Calculated properties

Within DFT-HSE06, Ta2La2O7Br2 (C2/m) is found to have a calculated band-gap energy of 3.88 eV.
Within r2SCAN+U, Cd2Na2O3 (I4_1md) is found to have a calculated band-gap energy of 1.15 eV.
Within DFT-PBE, Be12Nb (I4/mmm) is found to have a calculated band-gap energy of 0.00 eV. Measurements on it find a band gap of 0 eV (metallic, no gap).
Within r2SCAN+rVV10, Mg5O4F2 (P-3m1) is found to have a calculated band-gap energy of 5.77 eV.
FeS2C2N2 (C2/m) was studied in DFT-HSE06, where its calculated band-gap energy equals 2.95 eV. In the lab, it shows a band gap of 3.2 eV (powder, diffuse reflectance).
Rb3TmF6 (Fm-3m) was studied in DFT-HSE06 (remark: 4f levels left out), where its calculated band-gap energy equals 7.95 eV.
CdBaOTe (P6_3mc) was studied in HSEsol, where its calculated band-gap energy equals 2.50 eV.
alpha-SnS (Pnma) was studied in DFT-HSE06, where its calculated band-gap energy equals 1.37 eV. Experimentally, it has a band gap of 1.06 eV (single crystal, 300 K, indirect, XPS and IPES).
Ni2Sr7O12 (R32) was studied in r2SCAN+U, where its calculated band-gap energy equals 0.00 eV.
GaSeBr (P3m1) was studied in r2SCAN+rVV10, where its calculated band-gap energy equals 1.98 eV.
Within DFT-HSE06, Lu3O4Cl (P4/mmm) is found to have a calculated band-gap energy of 2.43 eV.
Within DD-r2SCANH with spin-orbit coupling, LuCl3 (R-3) is found to have a calculated band-gap energy of 8.28 eV.
Ir4GeSi3 (Pm) was studied in DFT-r2SCAN, where its calculated band-gap energy equals 0.00 eV.
SnNaN (P6_3mc) was studied in DFT-HSE06, where its calculated band-gap energy equals 1.74 eV.
Within DFT-HSE06, WCuKS4 (I-4) is found to have a calculated band-gap energy of 2.29 eV.
Within DFT-HSE06, Cs2TlBiF6 (P-3m1) is found to have a calculated band-gap energy of 4.99 eV.
ZrPS (P4/nmm) was studied in DFT-r2SCAN, where its calculated band-gap energy equals 0.00 eV.
GaTaO4 (C2/m) was studied in DFT-HSE06, where its calculated band-gap energy equals 5.83 eV. When GaTaO4 (P2/c) is measured, the band gap is 4.61 eV (powder, diffuse reflectance).
HfCuTlSe3 (Cmcm) was studied in an optimally tuned hybrid with spin-orbit coupling, where its calculated band-gap energy equals 1.24 eV.
CdLiBr3 (P3m1) was studied in DFT-HSE06, where its calculated band-gap energy equals 3.74 eV.
Na3AlB2O6 (P-3m1) (start: r²SCAN) was studied in GW (G0W0@r2SCAN), where its calculated band-gap energy equals 6.24 eV.
Within DFT-r2SCAN, ReCu3Nd4O12 (Pmmn) (remark: 4f levels left out) is found to have a calculated band-gap energy of 0.00 eV.
Within DFT-HSE06, ThBi2Se5 (P-3m1) is found to have a calculated band-gap energy of 1.19 eV.
Cs2Se (Cmce) was studied in DFT-HSE06, where its calculated band-gap energy equals 1.88 eV.
(C4H8Se2)(C2I2) (C2/m) was studied in r2SCAN+D4, where its calculated band-gap energy equals 3.57 eV.
TiFeO3 (Cc) was studied in r2SCAN+U, where its calculated band-gap energy equals 1.74 eV.
WLaO3N (P1) was studied in r2SCAN+rVV10, where its calculated band-gap energy equals 3.54 eV.
U2RbO6 (Ima2) was studied in DFT-HSE06, where its calculated band-gap energy equals 2.89 eV.
Within DFT-r2SCAN, Os2HfB2 (Fddd) (without spin polarization) is found to have a calculated band-gap energy of 0.00 eV.
Within DFT-HSE06, GaInCdTe4 (I-4) is found to have a calculated band-gap energy of 1.33 eV.
ArK2Te (Fm-3m) was studied in DFT-HSE06, where its calculated band-gap energy equals 3.46 eV.
MgS (P6_3/mmc) was studied in DFT-r2SCAN, where its calculated band-gap energy equals 3.64 eV.